Compound	Space group	Functional	G [GPa]	Elastic modulus (E) [GPa]	Poisson's ratio	ρ_calc [g/cm3]	Bulk modulus under hydrostatic loading [GPa]	Universal elastic anisotropy (AU)	observed
MgZn₂V₃O₈	C2/m	r²SCAN+U	48.1	132	0.38	4.93	178	4.7	-
CrNbO4	C2/m	r²SCAN+U	72.9	192	0.32	4.62	178	1.1	CrNbO4 (alloy, P42/mnm): bulk modulus 180 GPa; CrNbO4 (alloy, P42/mnm): shear modulus 100 GPa, Young's modulus 253 GPa
Hf2CrAl3	P63/mmc	r²SCAN	97.9	232	0.19	7.90	123	0.02	-
PrPtAl	Pnma	r²SCAN	28.2	77.7	0.38	9.44	106	1.1	-
CrPd₆Ga	P4/mmm	r²SCAN	52.4	143	0.36	10.8	172	1.5	-
LaPt₃B	P4mm	r²SCAN	63.3	170	0.34	14.6	176	0.36	-
WTe2	C2/m	r²SCAN+rVV10	23.0	58.4	0.27	9.21	30.1	8.1	WTe2 (Pmn21): Young's modulus 149.1 GPa (monolayer); WTe2 (orthorhombic, Pmn21): density 9.43 g/cm³ (298 K)
YNiCu2Zn	Imm2	r²SCAN	28.1	77.6	0.38	7.21	109	0.60	-
AcOBr	P4/nmm	r²SCAN	31.2	78.6	0.26	7.61	49.3	1.3	density 7.89 g/cm³ (tetragonal)
ScSbO4	P21/c	r²SCAN	103	263	0.28	5.40	193	1.4	-
Hf(BH₄)₄	P4̄3m	r²SCAN+rVV10	5.2	12.9	0.24	2.09	8.2	0.47	density 1.85 g/cm³
HfRh₄Zn₂Si	P4/mmm	r²SCAN	84.1	223	0.33	11.2	215	0.67	-
YAu2(SO4)4	C2/m	r²SCAN	27.3	68.1	0.25	4.51	37.5	1.6	-
BaNiCr₂O₈	R3̄	r²SCAN+U	35.2	87.3	0.24	4.49	54.0	1.1	-
CuHgSeBr	Pmma	r²SCAN+rVV10	11.0	30.1	0.37	6.92	36.5	0.39	CuHgSeBr (orthorhombic): density 6.9 g/cm³ (X-ray density from lattice parameters, X-ray diffraction)
spinel Tm₂MgSe₄	-	r²SCAN+rVV10	22.1	59.1	0.34	6.00	61.2	0.64	-
Ba2RuIrSi2	P-4m2	r²SCAN+rVV10	21.8	53.6	0.23	6.21	22.6	7.6	-
Dy₃InS₆	Pnnm	r²SCAN	42.4	110	0.29	6.21	87.5	0.12	-
ordered Ba₀.₈Sr₀.₂SnO₃	R3̄m	r²SCAN	102	253	0.24	7.00	160	0.00	-
ordered Mg₀.₅Cd₀.₅Te	P3m1	r²SCAN+rVV10	12.8	34.8	0.36	4.78	40.2	0.23	-
SrCu₃Mn₄O₁₂	Im3̄	r²SCAN+U	129	322	0.25	6.02	213	0.09	-
Ti2CoPt	P4/mmm	r²SCAN	69.3	183	0.32	10.1	169	0.24	-
V₃SiC₂	P6₃/mmc	r²SCAN	132	333	0.27	5.43	236	0.39	-
Mn₃Ni₂Pt₃	Immm	r²SCAN	85.3	222	0.30	13.2	187	0.63	-